DFT results

We ran r2SCAN+D3(BJ) on anticotunnite lithium sulfide ((100) biaxial strain, ε = -1.5%) and found that its atomic volume is 13.5 Å³/atom. In experiments on unstrained Li2S (Fm-3m), the volume is 15.62 Å³/atom (diffraction). When Mg1 Pb3 S4 (P3m1, No. 156) is calculated with LDA, the enthalpy of formation is -0.63 eV atom⁻¹. When H6 Ir1 Na1 Pb1 (F-43m, No. 216) is calculated with PBEsol, the isotropic Poisson ratio (VRH) is 0.336, the longitudinal wave speed cL in a polycrystal is 3.028 km/s, the polycrystalline transverse sound velocity is 1.504 km/s and the Debye temperature from elastic constants is 225.1 K. When Cd4 S1 Se3 (Pm, No. 6) ((001) biaxial strain, ε = +1.6%) is calculated with PET-OMat-S (machine-learned potential) (remark: without LO-TO splitting), the top zone-centre optical mode is 239 1/cm. When Ge1 Pt1 Si1 Ti1 (Pmn2_1, No. 31) is calculated with vdW-DF-C09 (remark: doubtful: it includes the strain energy of another functional's geometry), the enthalpy of formation is -0.56 eV atom⁻¹. When K1 Se4 Te1 Tl1 (Cm, No. 8) (+2.4% biaxial strain parallel to (001), zero out-of-plane strain) is calculated with r2SCAN (remark: doubtful), the mean clamped-ion dielectric constant is 8.994 and the polarization-averaged long-wavelength refractive index is 2.999. We ran PBEsol on CdIn2S4 (I4/m) and found that its atomic volume is 25.1 Å³/atom. Experimentally, CdIn2S4 (Fd-3m) has a volume of 22.48 Å³/atom (diffraction). We ran r2SCAN+D4 on Mg2 S4 Se1 Zn3 (I-4m2, No. 119) and found that its static dielectric constant κ is 7.7. When Ag2 Au3 (C2/m, No. 12) ((001) biaxial strain, ε = +1.2%) is calculated with r2SCAN, the longest Ag–X distance (X = first-shell neighbor) is 2.946 angstrom and the strain along the (001) plane normal is -1.708 %. We ran r2SCAN on In2GaAl2As5 (I-4m2) (on the lattice of In2GaAl2P5) and found that its lowest zone-center optical phonon frequency (negative if imaginary) is 42.59 1/cm, its mean clamped-ion dielectric constant is 9.454 and its polarization-averaged long-wavelength refractive index is 3.075. We ran PBEsol on Au1 Ba2 Cu1 O4 (P4/mmm, No. 123) and found that its unit-cell edge length a is 3.800 angstrom, its unit cell dimension c is 9.125 angstrom, its density is 7.550 g/cm^3, its average nearest-neighbour interatomic distance is 2.131 angstrom, its minimum first-shell coordination distance d_min of Cu is 1.900 angstrom and its longest Cu–X distance (X = first-shell neighbor) is 1.900 angstrom. We ran r2SCAN on Pt4Si3Ge (Pm) (-2% uniaxial strain along [001]) and found that its electronic density of states near the Fermi level (within about 0.2 eV) is 0.222 states/eV per atom, its total energy per atom referenced to zero strain is 3.757 meV per atom and its tension-positive uniaxial stress is -3.859 GPa.